GGA-PBEsol predicts that rutile titanium dioxide (ε_[001] = -1%, uniaxial) has a frequency of the lowest Γ-point optical mode (negative values denote imaginary frequencies) of 96.66 cm-1, a mean high-frequency relative permittivity of 7.893 and a mean long-wavelength refractive index of 2.809. Experimentally, unstrained TiO2 (P42/mnm) has an electronic permittivity of 6.34 (average over crystal directions). Experimentally, unstrained TiO2 (rutile, P42/mnm) has a refractive index of 2.6 (single crystal, at 1000 nm).
PBE+D3 predicts that AlB3N4 (Imm2) (at 2 GPa) has a volume per atom of 9.6 Å³ per atom.
GGA-PBE predicts that thallium chloride (Fm-3m, no. 225) has a volume per atom of 34.5 Å³ per atom. Experimentally, TlCl (Pm-3m) has a volume of 29.68 Å³/atom (diffraction).
RPBE predicts that SnGeO<sub>2</sub> (Cm, no. 8) (remark: doubtful: it includes the strain energy of another functional's geometry) has an E<sub>f</sub> of -0.92 eV per atom.
CHGNet 0.3.0 (machine-learned potential) predicts that W<sub>2</sub>NbSi<sub>6</sub> (Fmmm, no. 69) (ε_[001] = -1%, uniaxial) has a volume per atom of 14.0 Å³ per atom.
MACE-MPA-0 (machine-learned potential) predicts that InB<sub>4</sub>Ge (Pmmm, no. 47) has an E<sub>f</sub> of 0.53 eV per atom.
GGA-PBE predicts that Pb<sub>3</sub>S<sub>2</sub>Se (C2/m, no. 12) ([001]–[010] shear strain: +1.5%) has a calculated VBM–CBM gap of 0.39 eV.
LDA gives V<sub>2</sub>TiBaO<sub>8</sub> (I-4m2, no. 119) an E<sub>f</sub> of -2.75 eV per atom.
GGA-PBEsol gives Nb<sub>4</sub>TaN<sub>5</sub> (C2/m, no. 12) (under 15 GPa pressure) a density of electronic states g(E) within roughly 0.2 eV on either side of the Fermi level of 0.391 states/eV per atom.
PET-OMAD-S (machine-learned potential) gives a two-dimensional (2D) nanosheet of MoSSe (uniaxial strain of +2.4% parallel to the shortest primitive vector) a frequency of the lowest Γ-point optical mode (negative values denote imaginary frequencies) of 200.4 cm-1.
LDA gives GeSi<sub>3</sub> (Pmn2<sub>1</sub>, no. 31) ((001)-plane biaxial strain: -0.75%) (remark: without LO-TO splitting) an ω<sub>max</sub>(Γ) of 510 cm-1. Experimentally, Si0.75Ge0.25 (diamond-type random alloy, Fd-3m) has a highest zone-centre phonon of 502 cm⁻¹ (film, 300 K, Raman scattering).
r²SCAN gives Sn<sub>2</sub>Cu<sub>3</sub>Ni<sub>3</sub> (R-3m, no. 166) (remark: doubtful: it includes the strain energy of another functional's geometry) an E<sub>f</sub> of -0.01 eV per atom.
PET-OMAD-S (machine-learned potential) gives YSc2In2N5 (R-3m) (-0.8% biaxial strain in the (0001) plane) a strain energy per atom of 1.991 meV/atom and a mean biaxial stress (tension positive) of -3.264 GPa.
PBE+D3 gives α-sodium aluminate (ε_[1-100] = -0.5%, uniaxial) a volume per atom of 9.4 Å³ per atom.
GGA-PBEsol predicts that Zr<sub>5</sub>SnN<sub>8</sub> (R-3m, no. 166) has a harmonic average of the effective mass of holes over crystal directions of 0.593 m_0.
LDA (VWN) gives TiZrHf<sub>2</sub>S<sub>8</sub> (P-42m, no. 111) a calculated minimum vertical band gap of 0.530 eV.